Calculated properties

| crystal | space group | theory | shear modulus [GPa] | Young's modulus [GPa] | measured |
|---|---|---|---|---|---|
| calcium gadolinium gold germanide CaGdAu₂Ge₂ | P3m1, #156 | DFT-r2SCAN | 35 | 90 | - |
| intermetallic Ta₃Ni₄Ru₂Ga₃ | I4/mmm, #139 | DFT-r2SCAN | 60 | 166 | - |
| intermetallic CsPd₂Hg₃ | P6/mmm, #191 | r²SCAN+rVV10 | 17 | 47 | - |
| manganese boride Mn₂B | I4/mcm, #140 | DFT-PBE | 168 | 412 | - |
| ZrCu4In | F-43m | DFT-r2SCAN | 43 | 116 | - |
| intermetallic YMg₃ | R3̄m, #166 | DFT-PBE | 11 | 30 | - |
| ScTiPt | Pnma | DFT-r2SCAN | 46 | 125 | - |
| EuMoN3 | Pm-3m | DFT-PBE | 103 | 265 | - |
| LaOSbZn | P4/nmm, #129 | DFT-r2SCAN | 27 | 72 | - |
| intermetallic LiLuPb | P6₃mc, #186 | DFT-r2SCAN | 45.8 | 108 | - |
| thortveitite-type O₇Si₂Y₂ | - | DFT-r2SCAN | 62.4 | 164 | shear modulus = 65 GPa, Young's modulus = 188 GPa (beta (type C), ceramic, 300 K, nanoindentation) |
| AgCoCl3 | R-3c | DFT-r2SCAN | 19 | 52 | - |